{"compound": "Ca2CuF8La", "space_group": "I4/mmm", "system": "(112) facet", "method": "r2SCAN meta-GGA", "ionization potential (IP) [eV]": 3.94}
{"compound": "Ge3P4", "space_group": "P-43m", "method": "HSE06 hybrid DFT", "a-axis lattice thermal conductivity at 300 K (BTE, HSE06) [W/m-K]": 24.71, "HSE06-BTE κl ∥ b at 300 K [W/m-K]": 24.71, "c-axis κl at T = 300 K obtained by solving the BTE at the HSE06 level [W/m-K]": 24.71, "Λ at κ_cum/κL = 0.5 (HSE06 phonon BTE, 300 K) [nm]": 97.6, "direction-averaged LTC in the isotopically pure limit at 300 K (phonon BTE at the HSE06 level) [W/m-K]": 29.98, "four-phonon scattering fraction for heat-carrying phonons at 300 K (BTE, HSE06) [%]": 6.2}
{"compound": "PdSi64", "space_group": "P-43m", "system": "(110) facet", "method": "r2SCAN meta-GGA", "remark": "may be polar", "E_surf [J m-2]": 1.64}
{"compound": "O5ScTi2", "space_group": "C2/c", "system": "(11-2) facet", "method": "r2SCAN meta-GGA", "E_surf [J m-2]": 1.20}
{"compound": "Mg2InN", "space_group": "P63/mmc", "system": "temperature: 300, mass of: In, mass: 300.0", "method": "Boltzmann equation in the hybrid HSE06, with In's mass set to 300", "phonon ⟨Γ/ω⟩ at 300 K (HSE06, BTE, modified mass for one element) [%]": 3.47, "relative coherence contribution to the lattice thermal conductivity at 300 K (BTE, HSE06, mass of one element modified) [%]": 1.01, "Γ_4ph/Γ_total of heat-carrying modes (300 K, BTE, HSE06, modified mass for one element) [%]": 11.5, "phonon mean free path at 50% cumulative lattice thermal conductivity at 300 K (BTE, HSE06, one element's mass changed) [nm]": 12.9}
{"compound": "Al4Co5Fe", "space_group": "P4/mmm", "method": "r2SCAN, with independent particles", "thin-film extinction coefficient (k) at λ = 193 nm": 1.95, "film n at 193 nm": 2.25, "layer thickness d (OD = 3, λ = 193 nm) [nm]": 53}
{"compound": "BaO4Tb2", "space_group": "Pnma", "method": "r2SCAN meta-GGA", "remark": "4f moments left out", "net magnetic moment μ [μB/atom]": 0.00}
{"compound": "Bi2Sc5Si2", "space_group": "Cmce", "method": "the Boltzmann equation for a metal (r2SCAN, scaled by Ziman's formula, with PBEsol's spin-orbit correction)", "Ziman resistivity ρe-ph at T = 77 K (r²SCAN plus SOC correction, if any) [μΩ·cm]": 10.66}
{"compound": "Al2MgN4Si", "space_group": "I-42m", "method": "r2SCAN meta-GGA", "formation enthalpy [eV per atom]": -1.46}
{"compound": "Y2Fe2Si2C", "space_group": "C2/m", "system": "gap: HSE06, wavelength: 248, period: 100, width: 30, height: 150", "method": "Meep, on PBEsol", "wire-grid polarizer extinction ratio at 248 nm [dB]": 32.4, "WGP transmission T (λ = 248 nm) [%]": 44}
{"compound": "AgF6Hf", "space_group": "C2/m", "method": "HSE06 hybrid DFT", "theoretical minimum direct band gap [eV]": 2.91}
{"compound": "C2Mo2V", "space_group": "R-3m", "method": "r2SCAN meta-GGA", "formation enthalpy [eV per atom]": -0.25}
{"compound": "CuAl2-type NiTa2", "method": "r2SCAN meta-GGA", "calculated density [g/cc]": 15.06, "E_hull (compound itself excluded from the hull) [meV/atom]": -58, "E_coh [eV per atom]": 7.11, "electronic density of states at the Fermi level N(EF) [per eV per atom]": 0.85}
{"compound": "As3Ti4", "space_group": "I-43d", "method": "r2SCAN+rVV10", "calculated density [g/cc]": 6.20, "E_hull (compound itself excluded from the hull) [meV/atom]": 33, "E_coh [eV per atom]": 5.14, "electronic density of states at the Fermi level N(EF) [per eV per atom]": 0.82}
{"compound": "LuBiO3", "space_group": "R3c", "method": "HSE06 hybrid DFT", "formation enthalpy [eV per atom]": -2.35}
{"compound": "fluorite-type Cl2Sr", "method": "rev-vdW-DF2", "atomic volume [Å³/atom]": 28.1, "measured": "volume = 28.30 Å³/atom (diffraction)"}
{"compound": "OSiTi3", "space_group": "Cmcm", "method": "isotropic Eliashberg theory in r2SCAN", "Tc from the isotropic Eliashberg equations using r2SCAN with any SOC correction applied [K]": 0.0}
{"compound": "orthorhombic GeS", "system": "(100) facet", "method": "r2SCAN+rVV10", "E_surf [J m-2]": 0.25}
{"compound": "ordered InSe0.25S0.75", "space_group": "Pmn21", "method": "r2SCAN+rVV10", "formation enthalpy [eV per atom]": -0.55}
{"compound": "Ti3InO", "space_group": "Pm-3m", "method": "r2SCAN, with independent particles", "thin-film extinction coefficient (k) at λ = 248 nm": 2.04, "film n at 248 nm": 2.04}
{"compound": "chalcopyrite AgGaSe2", "system": "temperature: 300", "method": "HSE06 hybrid DFT", "κph at 300 K along the most thermally conductive direction, from the BTE at the HSE06 level [W/m-K]": 1.24, "direction-averaged LTC in the isotopically pure limit at 300 K (phonon BTE at the HSE06 level) [W/m-K]": 1.22, "four-phonon scattering fraction for heat-carrying phonons at 300 K (BTE, HSE06) [%]": 26.0, "Λ at κ_cum/κL = 0.5 (HSE06 phonon BTE, 300 K) [nm]": 33.5, "a-axis lattice thermal conductivity at 300 K (BTE, HSE06) [W/m-K]": 1.24, "HSE06-BTE κl ∥ b at 300 K [W/m-K]": 1.24, "measured": "thermal conductivity = 1.1 W/(m K) (single crystal, in the basal plane)"}
{"compound": "AgTe5", "space_group": "Cmcm", "method": "r2SCAN+rVV10", "atomic volume [Å³/atom]": 29.4}
{"compound": "Ti3AsN", "space_group": "Cmcm", "method": "r2SCAN meta-GGA", "ħω_p (r²SCAN) [eV]": 2.81, "line resistivity at 8 nm linewidth and 300 K (square cross-section, r2SCAN) [μΩ·cm]": 51.1, "phonon-limited resistivity at 77 K from the Ziman formula (r2SCAN) [μΩ·cm]": 3.85, "Drude relaxation time at 300 K (r2SCAN) [fs]": 13.7, "r2SCAN phonon-limited TCR at 300 K [% per K]": 0.418, "ratio of the largest to the smallest principal resistivity calculated with r2SCAN": 2.13}
{"compound": "ordered Sb2Se0.75S2.25", "space_group": "P-1", "method": "HSE06 with spin-orbit coupling where it matters, averaged at 300 K, over all directions", "direction-averaged hole mass from HSE06 [m0]": 0.98}